Computed values

MACE-MPA-0+D3(BJ) (machine-learned potential) gives CuS2TaO7 (Cmcm) (remark: without LO-TO splitting) a top zone-centre optical mode of 954 cm^-1.
PET-OMAD-S (machine-learned potential) gives RbCuZnS2 (Cmme) a formation enthalpy of -0.8 eV/atom.
GGA-PBEsol predicts that Sr3Fe3Si2NbO14 (P321) (spins 120° order) (remark: doubtful: differences from other cells or methods may come from unequal k-meshes, smearings or other settings) has a maximum atom-resolved spin moment of 3.505 μB. As measured, Sr3Fe3Si2NbO14 (P321) has an ordered moment of 3.87 μB (for Fe, 1.8 K, neutron powder diffraction).
DFT-LDA predicts that AlB2-type plutonium diboride (+2% uniaxial strain along [0001]) (remark: not the ground state) has a V/N of 11 Å^3/atom. As measured, unstrained PuB2 (P6/mmm) has a volume of 11.57 Å³/atom (diffraction).
GGA-PBEsol gives ordered GeS0.5Te0.5 (R3m) a lowest zone-center optical phonon frequency (negative if imaginary) of 43.32 cm^-1.
GGA-PBEsol predicts that TiCo2NiO6 (R3) (remark: doubtful) has a maximum atom-resolved spin moment of 1.363 μB.
LDA (VWN) gives CoCeSi (P4/nmm) a total magnetic moment per atom of 0.0 Bohr magnetons per atom.
HSE predicts that Al2TeO6 (P-31m) has a V/N of 9 Å^3/atom.